Simulation summary

compound  symmetry  system  functional  remark  bulk modulus [GPa]  lab value
trigonal EuLaO3  No. 156  -  MACE-MPA-0 (machine-learned potential)  -  102  -
rhombohedral ordered Ge2.5Si0.5N4  No. 166  -  PET-OMAD-S+D3(BJ) (machine-learned potential)  -  256  -
rhombohedral LuO6Y3  No. 146  -  MACE-MPA-0 (machine-learned potential)  -  140  -
rhombohedral ordered CdS0.5Se0.5  No. 166  -  r²SCAN  -  76  -
rhombohedral dibismuth tritelluride  No. 166  -  GFN1-xTB (tight binding)  -  63  bulk modulus 28.1 GPa (powder, equation-of-state fit below 3.2 GPa)
tetragonal CuGa2Mn  No. 123  -  PET-OMat-S (machine-learned potential)  -  111  -
CdZn3Se2Te2  Pm  -  MACE-MPA-0 (machine-learned potential)  -  45  -
Li4SrSe2I2  P4/mmm  -  PET-OMAD-S (machine-learned potential)  -  24  -
AuCu3-type In3Sc  -  -  LDA  -  74  -
Ag2O  P-3m1  on the lattice of Ag2F  revPBE+D3(BJ)  -  73  -
CsCl-type cobalt monosilicide  -  -  PBE  doubtful: the cell is unstable against strain in DFT  205  CoSi (P213): bulk modulus 207 GPa
LaLuO2S  P3m1  -  PBE  -  39  -